First-principles data

Ni4Ag (space group R-3m, #166) (on the lattice of Pd4Ag) was studied in WC, where its theoretical band gap equals 0.00 eV. Within PBEsol, Ca3MoO6 (space group R-3, #148) is found to have an elastic constant C33 of 158.1 GPa, an elastic constant C44 of 45.36 GPa, a Poisson's ratio (Hill average) of 0.310, a longitudinal speed of sound in a polycrystal of 6.915 km/s, a transverse speed of sound in a polycrystal of 3.626 km/s and an elastic Debye temperature of 505.9 K. Sr2Bi2O7 (space group Imma, #74) was studied in r2SCAN+D4 (remark: doubtful), where its hole mass (harmonic mean over directions) equals 1.987 m_e. Within rVV10, ordered BiSBr0.5I0.5 (space group Pmm2, #25) (on the lattice of Lu2S2BrI) (remark: without LO-TO splitting) is found to have a top optical phonon of 286 cm⁻¹. BaCaAg2Sn2 (space group Imm2) (-2.25% biaxial strain in the (100) plane, other dimensions held) was studied in MACE-MPA-0 (machine-learned potential), where its energy relative to the unstrained cell equals 7.056 meV/atom and its mean in-plane stress, positive in tension equals -1.834 GPa. alpha-V2O5 (space group Pmmn) (+4.5% uniaxial strain along [010]) was studied in r2SCAN (remark: doubtful), where its lattice constant c equals 4.229 Å and its shortest distance from V to its first shell of neighbours equals 1.577 Å. When V2O5 (alpha, orthorhombic layered, Pmmn) is measured, a = 11.512, b = 4.371, c = 3.564 Å (Pmnm setting, X-ray diffraction, on the paper's own axes). Within rMS-RPBEl, SrTa2O6 (space group P-31m) is found to have an energy of formation of -2.84 eV per atom. ordered La2Se0.5S1.5Po (space group Cm, #8) was studied in PBEsol, where its bulk modulus equals 55 GPa. ordered In0.5Ga0.25Al0.25Sb (space group Amm2, #38) was studied in LDA, where its lowest optical phonon at the zone centre (negative if imaginary) equals 34.11 cm⁻¹. Mg2LaZnHg (space group Cmcm, #63) was studied in PBEsol, where its density equals 6.404 g/cm³, its mean distance to the nearest neighbour equals 2.828 Å, its lattice constant a equals 6.202 Å, its lattice constant b equals 12.26 Å, its lattice constant c equals 6.187 Å and its mean distance from Zn to its 5 nearest neighbours equals 2.744 Å. Within PBEsol, SrMg2H6 (space group P-31m) (-0.75% biaxial strain in the (11-20) plane) (remark: without LO-TO splitting) is found to have a top optical phonon of 1331 cm⁻¹. full-Heusler TaFe2Al (space group Fm-3m) (+1.6% biaxial strain in the (110) plane) was studied in PBEsol, where its lowest optical phonon at the zone centre (negative if imaginary) equals 201.9 cm⁻¹, its mean lattice thermal conductivity at 300 K equals 23.21 W/(m K) and its mean lattice thermal conductivity at 300 K with a single isotope of each element equals 23.44 W/(m K). Ba2Rh2Zn (space group Immm, #71) was studied in HSE03, where its theoretical band gap equals 0.00 eV. Lu2OSeF2 (space group R-3m, #166) was studied in r2SCAN+rVV10, where its volume equals 14.6 Å³ per atom. PtPd6Ag (space group Fm-3m, #225) (on the lattice of PtPd6Cu) was studied in r2SCAN, where its resistivity at 300 K equals 9.3 μΩ cm. Within PBEsol, Co4SiGe (space group Imma) is found to have a density of states within about 0.4 eV of the Fermi level of 1.083 states/eV per atom, a spin polarisation near the Fermi level of -55.87 % and a largest spin moment on one atom of 0.992 μB.